Calculated properties

At the PBE level, hexagonal NbSiC2 in P63mc shows a formation energy of 0.10 eV/atom.
At the GFN1-xTB (tight binding) level, hexagonal BN in P-6m2 (+1.5% equibiaxial strain in (0001)) (remark: doubtful) shows a mean electron effective mass of 1.55 m_e.
At the SevenNet-l3i5 (machine-learned potential) level, inverse perovskite Ba3PbO shows a longitudinal speed of sound in a polycrystal of 3.095 km/s, a transverse speed of sound in a polycrystal of 1.599 km/s and an elastic Debye temperature of 164.1 K.
At the HSE06@PBE level, a two-dimensional structure of Mg2PbBr6 shows a calculated smallest direct gap of 4.590 eV.
According to r2SCAN+SOC, rock-salt LiI (at 2 GPa) has a volume of 25.2 Å³/atom. In the lab, LiI (Fm-3m) at ambient pressure shows a volume of 27.00 Å³/atom (diffraction).
At the PBEsol level, orthorhombic HgZnPI in Pmm2 (+2% equibiaxial strain in (001)) shows a hole mass (harmonic mean over directions) of 0.418 m_e, an energy relative to the unstrained cell of 5.060 meV/atom and a mean in-plane stress, positive in tension of 1.451 GPa.
According to r2SCAN+rVV10, rhombohedral CuZnO2 in R-3m (at 12 GPa) (remark: doubtful: it includes the strain energy of another functional's geometry) has an enthalpy relative to the Cm structure of -149.4 meV/atom.
According to r2SCAN, trigonal InGaSb2 in P3m1 has a lattice constant a of 4.472 Å, a lattice constant c of 7.397 Å, a density of 5.547 g/cm³ and a mean distance to the nearest neighbour of 2.709 Å.
At the WC level, tetragonal CoCu2Ga in P4mm (using the CoCu2Al cell parameters) shows a density of states within about 0.2 eV of the Fermi level of 0.525 states/eV per atom, a mean Fermi velocity of 3.818 10⁵ m/s, a spin polarisation near the Fermi level of 11.00 % and a largest spin moment on one atom of 0.283 μB.
According to PBEsol, a two-dimensional structure of Sb2SeTe2 (uniaxial strain of +1.5% parallel to the shortest primitive vector) has a mean electron effective mass of 0.10 m_e.
According to PBE, tetragonal RuWO5 in I4mm (+2.25% [100]/[001] shear strain) has a net magnetic moment of 0.00 μB/atom.
According to PBEsol, Ag3AsO3 in R3c (+2% biaxial strain in the (0001) plane, other dimensions held) has a mean distance to the nearest neighbour of 1.980 Å, a shortest distance from Ag to its first shell of neighbours of 2.240 Å and a longest distance from Ag to its first shell of neighbours of 2.609 Å.
According to PET-OMat-S (machine-learned potential), L12 Ag3Au in Pm-3m has a lowest optical phonon at the zone centre (negative if imaginary) of 90.62 cm⁻¹.
At the PW91 level, RuCo in Cmmm shows a density of states within about 0.2 eV of the Fermi level of 1.538 states/eV per atom, a mean Fermi velocity of 3.400 10⁵ m/s, a spin polarisation near the Fermi level of -15.96 % and a largest spin moment on one atom of 1.627 μB.
At the r2SCAN level, orthorhombic Nb2O5 in Pmmn shows a volume of 14.0 Å³/atom. As measured, Nb2O5 (C2/c) has a volume of 11.91 Å³/atom (diffraction).
According to r2SCAN, HfZrO4 in Pc (+1% biaxial strain in the (010) plane) has a lowest optical phonon at the zone centre (negative if imaginary) of 99.77 cm⁻¹, a mean electronic relative permittivity of 4.681 and a long-wavelength refractive index (mean over directions) of 2.164.
At the LDA level, cubic CoAl in Pm-3m (using the CoSi cell parameters) shows a net magnetic moment of 0.00 μB/atom.
At the PBE+U level, NaCuFeO2 in Pnma shows a largest spin moment on one atom of 3.720 μB.
At the LDA level, trigonal Al2NP in P3m1 (remark: without LO-TO splitting) shows a highest zone-center phonon frequency of 655 cm-1.
According to PBEsol+U, trigonal SrCeO3 in P3m1 (-2% equibiaxial strain in (0001)) has a volume of 14.8 Å³/atom.
At the PBEsol level, tetragonal YSc2InN4 in I-4m2 shows an energy relative to the I4/mmm order of -22.06 meV/atom.
At the MACE-MPA-0 (machine-learned potential) level, triclinic LiAgCO3 in P1 (P1 ordering, 67% unlike pairs) (remark: doubtful: it relaxed to a cell whose proportions differ from the given one's by over 8%) shows a bulk modulus of 31 GPa.
At the PBEsol level, SnSi3C2Ge2 in Pmm2 (-2.4% biaxial strain in the (100) plane) shows a longest distance from C to its first shell of neighbours of 2.035 Å and a strain normal to the (100) plane of 2.227 %.
At the LDA level, a two-dimensional structure of BiSbSe3 (biaxially strained in plane by +0.75%) shows an energy relative to the unstrained cell of 0.736 meV/atom and a mean in-plane stress, positive in tension of 0.681 N/m.